Simulation summary

compound  space group  case  experiment  functional  result
BaSrAgBi  No. 216  -  -  GW (G0W0 from HSE06)  theoretical band gap 0.40 eV
SiBr4  No. 121  pressure: 2 GPa  SiBr4 (P21/c) at ambient pressure: volume = 33.91 Å³/atom (147 K, diffraction)  vdW-DF2  average volume per atom 30.6 Å^3/atom